Calculated properties

We ran HSE06 hybrid DFT on GeLa₂MgO₆ (R3̄, no. 148) and found that its calculated smallest direct gap is 6.229 eV.
When gamma-N₄Si₃ (uniaxial strain ∥ [111]: +4.5%) is calculated with HLE17, the calculated smallest direct gap is 3.873 eV. In experiments on unstrained N4Si3 (cubic spinel, Fd-3m), the band gap is 4.8 eV (powder, soft X-ray absorption and emission spectroscopy).
We ran N12 on Pb4CdSnS6 (P-3m1) and found that its calculated smallest direct gap is 0.527 eV.
We ran r²SCANh on O₂Te (Fdd2, no. 43) (+1.5% [100]/[010] shear strain) and found that its calculated smallest direct gap is 5.151 eV. In experiments on unstrained O2Te (alpha-O2Te (paratellurite), P41212), the smallest direct gap is 3.79 eV (powder, diffuse reflectance spectroscopy).
We ran HSE06 hybrid DFT on the yttrium silver selenide YAgSe₂ (P2/m, no. 10) and found that its calculated smallest direct gap is 2.548 eV.
When ClLaS (Pnma, no. 62) is calculated with r2SCAN meta-GGA, the calculated smallest direct gap is 2.189 eV.
We ran HSE06 hybrid DFT on the barium rhenium hydride Ba₂ReH₇ (Cm, no. 8) and found that its calculated smallest direct gap is 2.668 eV.
We ran DFT (PBEsol) on cubic antiperovskite Mg₃NP and found that its calculated smallest direct gap is 1.704 eV.
When SnPb3F4Br4 (Cm) (+0.8% uniaxial strain along [010]) is calculated with GW (G0W0 from r²SCAN), the calculated smallest direct gap is 3.738 eV.
When the cesium zirconium fluoride Cs₂ZrF₆ (P3̄m1, no. 164) (constrained to the Cs₂TiF₆ lattice) is calculated with vdW-DF-C09, the calculated smallest direct gap is 6.809 eV.
We ran RS-DDH on the magnesium zinc oxide Mg₃ZnO₄ (Imm2, no. 44) and found that its calculated smallest direct gap is 5.699 eV.
We ran CAM-B3LYP on AgSSeTl (I2₁2₁2₁, no. 24) and found that its calculated smallest direct gap is 2.439 eV.
We ran PBEsol0 on O₂Si (C222₁, no. 20) (uniaxial strain ∥ [001]: +4.5%) (remark: doubtful: the cell's symmetry or starting geometry may have kept it from a lower structure) and found that its calculated smallest direct gap is 8.164 eV. Experiment gives unstrained O2Si (P42/mnm) an optical gap of 8.75 eV (single crystal, 290 K, optical absorption threshold).
We ran AM05 on the calcium gallium indium sulfide CaGaInS₄ (P4/nbm, no. 125) and found that its calculated smallest direct gap is 2.356 eV.
We ran DFT (PBEsol) on the lead tin telluride PbSnTe₂ (R3m, no. 160) (remark: doubtful: the gap is so narrow that the bands may be crossed or inverted) and found that its calculated smallest direct gap is 0.805 eV.
We ran HSE06 hybrid DFT on AgCuSe₄SiZn (I4̄, no. 82) and found that its calculated smallest direct gap is 1.469 eV.
When the Ta-Fe-Ir-Zn compound TaFeIrZn (F4̄3m, no. 216) is calculated with HSE06 hybrid DFT (remark: doubtful), the calculated smallest direct gap is 1.179 eV.
When the potassium lanthanum silver iodide K₂LaAgI₆ (P3̄m1, no. 164) is calculated with DFT (PBEsol), the calculated smallest direct gap is 2.330 eV.
We ran HSE06 hybrid DFT on the beryllium magnesium zinc sulfide BeMgZn₂S₄ (P4̄2m, no. 111) ((100) biaxial strain, ε_∥ = -1.5%, ε_⊥ = 0) and found that its calculated smallest direct gap is 4.251 eV.
We ran MN15 on HNTi (F4̄3m, no. 216) (constrained to the ZrNH lattice) and found that its calculated smallest direct gap is 2.850 eV.
We ran r²SCAN0 on InAl3P2Sb2 (R3m) (+0.5% biaxial strain in the (0001) plane) and found that its calculated smallest direct gap is 2.072 eV.
When zinc-blende BeS (biaxial ε_∥ = -1.5%, (110) plane) is calculated with HSE06 hybrid DFT, the calculated smallest direct gap is 6.741 eV.
When O₆SSb₂ (C2/c, no. 15) is calculated with HSE06 hybrid DFT, the calculated smallest direct gap is 4.538 eV.
We ran B3LYP on In2TeS (Pmn21) (+2% uniaxial strain along [001]) and found that its calculated smallest direct gap is 2.231 eV.